Computed values

intermetallic Co2ZrIn in Fm-3m, no. 225 by DFT (r2SCAN) => mean atomic volume 15.6 Å³/atom
intermetallic YCoGa (101) surface in Pnma, no. 62 by DFT (r2SCAN) => vacuum work function 3.09 eV
Mg2CdTe3 (magnesium cadmium telluride) in Cc, no. 9, (010)-oriented surface by DFT (r2SCAN) => surface energy 0.33 J m⁻²
Ba3Th2Ge3 (barium thorium germanide) in P6_3/mcm, no. 193 by r²SCAN+rVV10 => formation energy -0.49 eV/atom
Hf3Ta3C5 in Cm by DFT (r2SCAN) => K0 240 GPa
TlSe-type TlInSe2 by QSGW with the vertex => vertex-corrected QSGW band gap 1.64 eV, smallest direct gap in vertex-corrected quasiparticle self-consistent GW 1.64 eV [measured: band gap = 1.12 eV (thermal gap from electrical transport), smallest direct gap = 1.36 eV (TlSe type, single crystal, forbidden direct transition fit, optical absorption)]
Ti7TcO16 (titanium technetium oxide) in P2_1/m, no. 11, (100)-oriented surface, on: cation by DFT (r2SCAN) => H2O adsorption energy at a metal or metalloid cation site -0.77 eV, NH3 adsorption energy at a metal or metalloid cation site -1.00 eV, relative energy of adsorption ΔEad(H2O) − ΔEad(NH3) at a surface metal or metalloid ion 0.23 eV
V3W13SnAs (vanadium tungsten tin arsenide) in I4mm, no. 107 by DFT (PBEsol) => mean atomic volume 15.8 Å³/atom
LiWIn26P26 in F-43m, (110) surface by DFT (r2SCAN) (remark: may be polar) => surface energy 0.65 J m⁻²
MgCd4O5 in C2/m, (201) surface by DFT (r2SCAN) => surface energy 0.96 J m⁻²
Sc2S3 (scandium sulfide) in Pnma, no. 62 by DFT (r2SCAN) => formation energy -2.08 eV/atom [measured: Sc2S3 (Fddd): formation enthalpy = -1171.5 kJ/mol (298 K)]
columbite TiO2 (010) surface by DFT (r2SCAN) => surface energy 1.11 J m⁻² [measured: TiO2 (rutile, P42/mnm): mean surface energy = 2.2 J/m² (anhydrous surface)]